First-principles data

GGA-PBEsol run on delta-tungsten mononitride (space group P-6m2), in the unit cell of WC finished: elastic stiffness constant C13 = 263.5 GPa, elastic stiffness constant C33 = 739.3 GPa, elastic stiffness constant C44 = 112.9 GPa, Poisson's ratio (Hill) = 0.307, isotropic aggregate V_P = 6.091 km/s, polycrystalline transverse sound velocity = 3.215 km/s
GGA-PBEsol run on ScAlO3 (scandium aluminate) (space group R3m) finished: elastic stiffness constant C13 = 148.5 GPa, elastic stiffness constant C33 = 306.6 GPa, elastic stiffness constant C44 = 124.6 GPa, Poisson's ratio (Hill) = 0.296, isotropic aggregate V_P = 9.338 km/s, polycrystalline transverse sound velocity = 5.024 km/s; vs measured: ScAlO3 (Pnma): longitudinal speed of sound 9.25 km/s (polycrystal, bulk density 4.15 g/cm3); ScAlO3 (perovskite, Pnma): transverse speed of sound 5.72 km/s (isotropic aggregate)
r²SCAN+D3(BJ) run on Tl (thallium) (space group P63/mmc) finished: elastic stiffness constant C13 = 29.63 GPa, elastic stiffness constant C33 = 63.13 GPa, elastic stiffness constant C44 = 8.72 GPa, Poisson's ratio (Hill) = 0.433; vs measured: C13 29.9 GPa (hexagonal, single crystal, 298 K), C33 52.8 GPa (single crystal, 300 K, ultrasonic pulse-echo), C44 7.26 GPa (hexagonal, single crystal, 300 K, adiabatic), Poisson's ratio 0.45 (α-Tl, hcp)
GGA-PBE run on MgGeN2 (magnesium germanium nitride) (space group R-3m) finished: elastic stiffness constant C13 = 42.17 GPa, elastic stiffness constant C33 = 400.1 GPa, elastic stiffness constant C44 = 125.2 GPa, Poisson's ratio (Hill) = 0.178, isotropic aggregate V_P = 8.429 km/s, polycrystalline transverse sound velocity = 5.274 km/s
GGA-PBE run on GaBPSb (space group R3m) finished: elastic stiffness constant C13 = 28.69 GPa, elastic stiffness constant C33 = 196.0 GPa, elastic stiffness constant C44 = 50.58 GPa, Poisson's ratio (Hill) = 0.200, Vickers hardness predicted by an empirical model = 9.321 GPa, isotropic aggregate V_P = 5.786 km/s
GGA-PBE run on LaLuO3 (lanthanum lutetium oxide) (space group P63/mmc) finished: elastic stiffness constant C13 = 84.34 GPa, elastic stiffness constant C33 = 194.6 GPa, elastic stiffness constant C44 = 64.72 GPa, Poisson's ratio (Hill) = 0.303, isotropic aggregate V_P = 5.365 km/s, polycrystalline transverse sound velocity = 2.850 km/s
GGA-PBEsol run on Cd2BeSe3 (space group P3m1) finished: elastic stiffness constant C13 = 41.47 GPa, elastic stiffness constant C33 = 117.3 GPa, elastic stiffness constant C44 = 16.29 GPa, Poisson's ratio (Hill) = 0.352, isotropic aggregate V_P = 3.880 km/s, polycrystalline transverse sound velocity = 1.855 km/s
PBE+D3 run on ordered AlAs0.5Sb0.5 (space group P3m1) finished: elastic stiffness constant C13 = 27.32 GPa, elastic stiffness constant C33 = 130.5 GPa, elastic stiffness constant C44 = 27.31 GPa
GGA-PBE run on SnGeO3 (space group R32) finished: elastic stiffness constant C13 = 89.69 GPa, elastic stiffness constant C33 = 205.3 GPa, elastic stiffness constant C44 = 15.02 GPa
GGA-PBE run on CuAu-I ordered In0.5Ga0.5As (space group P-4m2) (remark: doubtful) finished: elastic stiffness constant C13 = 39.54 GPa, elastic stiffness constant C33 = 83.58 GPa, elastic stiffness constant C44 = 39.22 GPa
GGA-PBE run on Al3PAs2 (space group I-4m2) finished: elastic stiffness constant C13 = 52.85 GPa, elastic stiffness constant C33 = 110.2 GPa, elastic stiffness constant C44 = 54.01 GPa, Poisson's ratio (Hill) = 0.256, Vickers hardness predicted by an empirical model = 6.370 GPa, isotropic aggregate V_P = 6.333 km/s
GGA-PBEsol run on TiNbC2 (space group P4/mmm) finished: elastic stiffness constant C13 = 111.5 GPa, elastic stiffness constant C33 = 676.1 GPa, elastic stiffness constant C44 = 190.7 GPa, Poisson's ratio (Hill) = 0.202, isotropic aggregate V_P = 9.510 km/s, polycrystalline transverse sound velocity = 5.809 km/s
PBE+D3(BJ) run on Ga4TeSeS2 (space group P3m1) finished: elastic stiffness constant C13 = 11.55 GPa, elastic stiffness constant C33 = 39.08 GPa, elastic stiffness constant C44 = 10.59 GPa
GGA-PBEsol run on hexagonal cadmium sulfide finished: elastic stiffness constant C13 = 45.84 GPa, elastic stiffness constant C33 = 96.36 GPa, elastic stiffness constant C44 = 15.18 GPa, Poisson's ratio (Hill) = 0.371, isotropic aggregate V_P = 4.190 km/s, polycrystalline transverse sound velocity = 1.895 km/s; vs measured: C13 46.2 GPa (hexagonal, single crystal), C33 93.8 GPa (wurtzite, 300 K), C44 14.7 GPa (hexagonal, single crystal, 293 K, ultrasonic), Poisson's ratio 0.38 (hexagonal, 293 K, polycrystal average from single-crystal data), longitudinal speed of sound 4.5 km/s (300 K), transverse speed of sound 1.8 km/s (300 K)
AM05 run on YAlN2 (space group P4/mmm) finished: elastic stiffness constant C13 = 99.03 GPa, elastic stiffness constant C33 = 360.6 GPa, elastic stiffness constant C44 = 148.9 GPa
GGA-PBEsol run on Sn3PtS8 (space group R-3m) finished: elastic stiffness constant C13 = 20.66 GPa, elastic stiffness constant C33 = 104.4 GPa, elastic stiffness constant C44 = 27.19 GPa